When cubic Laves phase NbCo2 is calculated with r2SCANh, the lattice parameter along the a axis is 6.794 angstrom. In the lab, it shows a = 6.777 Å (MgCu2 type).

We ran AM05 on L21 Co2FeGa and found that its lattice parameter along the a axis is 5.630 angstrom. Experiment gives it a = 5.737 Å (L2_1).

We ran rev-vdW-DF2 on trigonal As2 Mn2 Sr1 [P-3m1, #164] and found that its lattice parameter along the a axis is 4.185 angstrom and its lattice constant c is 7.216 angstrom. Experimentally, As2 Mn2 Sr1 (P-3m1) has a = 4.306, c = 7.315 Å (X-ray diffraction).

When A15 Zr3Au [Pm-3n, #223] is calculated with DFT (r2SCAN), the lattice parameter along the a axis is 5.507 angstrom. Experimentally, Zr3Au (Pm-3n) has a = 5.482 Å (A15).

We ran r2SCAN+D4 on columbite-type MgNb2O6 and found that its lattice parameter along the a axis is 14.188 angstrom, its b is 5.698 angstrom and its lattice constant c is 5.017 angstrom. In the lab, MgNb2O6 (Pbcn) shows a = 14.188, b = 5.7, c = 5.033 Å (diffraction, on the paper's own axes).

We ran HSEsol on orthorhombic Cs2 O4 S1 [Pnma, #62] and found that its lattice parameter along the a axis is 8.199 angstrom, its b is 6.188 angstrom and its lattice constant c is 10.861 angstrom. Measurements on it find a = 8.239, b = 6.256, c = 10.937 Å (diffraction, on the paper's own axes).

When CrCl3 [C2/m] is calculated with DFT (LDA), the lattice parameter along the a axis is 5.767 angstrom, the b is 9.978 angstrom, the lattice constant c is 5.929 angstrom and the lattice angle β is 108.16 °. Measurements on it find a = 5.96, b = 10.319, c = 6.116 Å (monoclinic, powder, 293 K, neutron diffraction, on the paper's own axes).

We ran optB88-vdW on cyanospinel K2Hg(CN)4 and found that its lattice parameter along the a axis is 12.765 angstrom. Measurements on it find a = 12.79 Å (H1_1 (spinel type), diffraction).

When Lu2O3 [Ia-3] is calculated with vdW-DF2, the lattice parameter along the a axis is 10.618 angstrom. Experimentally, it has a = 10.391 Å (X-ray powder diffraction).

We ran vdW-DF2 on orthorhombic Cs2 Se8 Sn3 Zn1 [P2_12_12_1, #19] and found that its lattice parameter along the a axis is 8.088 angstrom, its b is 13.204 angstrom and its lattice constant c is 19.317 angstrom. As measured, it has a = 7.815, b = 12.653, c = 18.375 Å (293 K, diffraction, on the paper's own axes).

When Ti2CS MAX phase is calculated with SCAN, the lattice parameter along the a axis is 3.195 angstrom and the lattice constant c is 11.212 angstrom. Experiment gives it a = 3.2, c = 11.2 Å (hexagonal).

We ran RPBE on antifluorite K2Se [Fm-3m] and found that its lattice parameter along the a axis is 7.916 angstrom. Experimentally, it has a = 7.692 Å (antifluorite).

We ran rev-vdW-DF2 on body-centered tetragonal In and found that its lattice parameter along the a axis is 3.201 angstrom and its lattice constant c is 5.231 angstrom. Experimentally, In (I4/mmm) has a = 3.251, c = 4.947 Å (tetragonal, 299 K).

We ran MS2 on monoclinic Al4 Ba1 Se7 [Pc, #7] and found that its lattice parameter along the a axis is 7.679 angstrom, its b is 6.547 angstrom, its lattice constant c is 14.855 angstrom and its lattice angle β is 120.90 °.

When CdI2-type MnI2 is calculated with B3LYP (remark: it relaxed far from the starting structure), the lattice parameter along the a axis is 4.265 angstrom and the lattice constant c is 11.334 angstrom. Measurements on MnI2 (P-3m1) find a = 4.16, c = 6.82 Å (CdI2 type).

We ran PBE0 on A15 Ti3Au and found that its lattice parameter along the a axis is 5.094 angstrom. Experiment gives it a = 5.094 Å (A15).